| Crystal | Space group | Case | lab value | Method | Remark | Result |
|---|---|---|---|---|---|---|
| MgCo$_{2}$In | Fm$\bar{3}$m | - | - | r²SCAN | - | mass density 7.665 g cm⁻³; nearest-neighbor distance averaged over all atoms 2.625 Å; unit-cell parameter a 6.061 Å; average distance from the Mg site to its 8 nearest neighbors 2.625 Å |
| ordered Mg$_{0.5}$Cd$_{0.25}$Zn$_{0.25}$Te | Cm | +1.5% uniaxial strain along [010] | - | r²SCAN | without LO-TO splitting | highest phonon wavenumber at q = 0 (without LO–TO splitting) 263 cm^-1 |
| Ti$_{3}$Pt$_{3}$Ge$_{2}$C | I$\bar{4}$m2 | - | - | PET-OMAD-S (machine-learned potential) | - | volume per atom 16 Å³/atom |
| infinite-layer BaCuO$_{2}$ | - | - | - | r²SCAN+D3(BJ) | - | formation energy per atom -1.8 eV per atom |
| TiV2Ga3 | Cmmm | +2.4% uniaxial strain along [010] | - | MS-PBEl | - | calculated bandgap energy 0.0 eV |
| two-layer pseudowollastonite (CaSiO$_{3}$) | - | +2% biaxial strain in the (001) plane | unstrained CaSiO3 (α, C2/c): static permittivity = 6.82 (ceramic, microwave frequency) | r²SCAN | - | total (electronic + ionic) dielectric constant 10 |
| Cr$_{2}$MoRh$_{9}$ | P$\bar{3}$m1 | - | - | HISS | - | electronic density of states near the Fermi level (within about 0.4 eV) 0.581 states/eV per atom; spin polarization P close to the Fermi level 22.47 %; largest single-site spin moment (m$_{max}$) 3.503 μB |
| Sc3Al2GaN6 | P3m1 | - | - | HISS | - | calculated smallest direct gap 4.692 eV |
| CaZn$_{2}$P$_{2}$ | P$\bar{3}$m1 | +3% biaxial strain in the (0001) plane | - | PBEsol+D3(BJ) | - | calculated smallest direct gap 0.543 eV |
| La2Pd2PBiO2 | P4mm | - | - | r²SCAN | - | lowest zone-center optical phonon frequency (negative if imaginary) 44.11 cm^-1 |
| BaZrV2O8 | P-3m1 | - | - | BEEF-vdW | - | B$_{0}$ 62 GPa |
| ZnCuAg$_{4}$ | C2/m | - | - | HSE06 | - | formation energy per atom 0.0 eV per atom |
| MoZnAl2 | I4/mmm | - | - | PBEsol | - | out-of-plane (c-axis) ρλ product 54.37 10⁻¹⁶ Ω m²; isotropic Poisson ratio (VRH) 0.209; longitudinal acoustic velocity (polycrystalline average) 6.971 km/s; v$_{t}$ (polycrystal) 4.228 km/s; Debye temperature from elastic constants 570.3 K |
| LiBeBi | P6$_{3}$mc | - | - | PBEsol | - | electron effective mass m* 0.34 m_0 |
| BaZrO$_{3}$ | I4/mcm | - | BaZrO3 (cubic perovskite, Pm-3m): highest zone-centre phonon = 516 cm⁻¹ (single crystal, infrared reflectivity with Kramers-Kronig analysis) | r²SCAN | without LO-TO splitting | highest phonon wavenumber at q = 0 (without LO–TO splitting) 798 cm^-1 |
| antiperovskite Sc3InN | Pm-3m | - | - | OFR2 | - | electronic density of states near the Fermi level (within about 0.2 eV) 0.476 states/eV per atom |
| Bi$_{4}$AsPSe$_{3}$S | Cm | - | - | vdW-DF-cx | doubtful: it includes the strain energy of another functional's geometry | formation energy per atom -0.2 eV per atom |
| NaRhTe$_{2}$ | P$\bar{3}$m1 | - | - | revM06 | - | calculated smallest direct gap 2.570 eV |
| B3 BeS | - | +1.5% biaxial strain in the (001) plane | - | PET-OMat-S (machine-learned potential) | - | ΔE vs. the undeformed cell 3.271 meV per atom; average in-plane normal stress (+ tensile, − compressive) 2.405 GPa |
| Hg$_{4}$PbSe$_{4}$Te | Imm2 | - | - | r²SCAN | - | mass density 7.398 g cm⁻³; nearest-neighbor distance averaged over all atoms 2.729 Å; unit-cell parameter a 4.460 Å; lattice parameter b 4.528 Å; length of lattice vector c 32.30 Å; average distance from the Pb site to its 4 nearest neighbors 3.035 Å |
| Sb2Se3 | R-3c | - | Sb2Se3 (Pnma): volume = 26.92 Å³/atom (diffraction) | HSE06 | - | volume per atom 33 Å³/atom |
| SrPt2In2 | I4/mmm | - | - | HSEsol | - | lowest zone-center optical phonon frequency (negative if imaginary) 81.55 cm^-1 |
| RbSnGaF$_{6}$ | P1 | on the lattice of RbSnAlF6 | - | r²SCAN | doubtful; without LO-TO splitting | highest phonon wavenumber at q = 0 (without LO–TO splitting) 575 cm^-1 |
| Ba$_{3}$MoO$_{6}$ | C2/m | -1% biaxial strain in the (010) plane | - | HSE06 | - | calculated smallest direct gap 3.748 eV |
| Zn2Al | Cmmm | on the lattice of Ag2Al | - | PBEsol | without LO-TO splitting | highest phonon wavenumber at q = 0 (without LO–TO splitting) 214 cm^-1 |
| MgZn$_{2}$Te$_{3}$ | P$\bar{3}$m1 | - | - | r²SCAN+D3(BJ) | - | electronic density of states near the Fermi level (within about 0.2 eV) 0.341 states/eV per atom |
| ordered Ga$_{0.5}$Al$_{0.5}$N | P4/mmm | at 6 GPa | - | r²SCAN | - | volume per atom 9 Å³/atom |
| ordered Rb$_{2}$Sr$_{2}$As$_{0.5}$P$_{0.5}$Bi | I4mm | - | - | HSE06 | - | calculated bandgap energy 1.3 eV |
| high-pressure clinoenstatite (MgSiO$_{3}$) | C2/c | -0.75% biaxial strain in the (001) plane | - | PBEsol | - | lowest zone-center optical phonon frequency (negative if imaginary) 160.5 cm^-1 |
| ordered AgIn$_{1.5}$Al$_{1.5}$ | R32 | - | - | PBEsol | without LO-TO splitting | highest phonon wavenumber at q = 0 (without LO–TO splitting) 311 cm^-1 |
| BaSi$_{2}$ | P6/mmm | - | volume = 26.87 Å³/atom (diffraction) | r²SCAN | - | volume per atom 25 Å³/atom |
| Ca$_{3}$InN | Pm$\bar{3}$m | - | - | vdW-DF3-opt1 | - | lowest zone-center optical phonon frequency (negative if imaginary) 107.8 cm^-1 |